Crystal	Symmetry	System	Functional	Remark	Volume [Å³/atom]	experiment
InBN2	R3m	-	optB88-vdW	-	11	-
Li2H6SeSO10	P1	-	DFT (PBEsol)	doubtful	10	-
Rh4CuZnO8	F-43m	-	DFT (PBE)	-	11	-
ordered PdNiSi0.5Ge1.5	Pm	-	r2SCAN meta-GGA	-	14	-
Ti2ZrMoC4	C2/m	+1.5% biaxial strain in the (001) plane	DFT (PBEsol)	-	11	-
SnTe	Cmcm	-	rev-vdW-DF2	-	32	SnTe (Fm-3m): volume = 31.11 Å³/atom (diffraction)
GaAs	-	-	PBE+D3(BJ)	-	23	volume = 22.59 Å³/atom (diffraction)
ordered Ta0.5Nb0.5C	P-6	+1.2% equibiaxial strain in (0001)	DFT (PBEsol)	-	12	-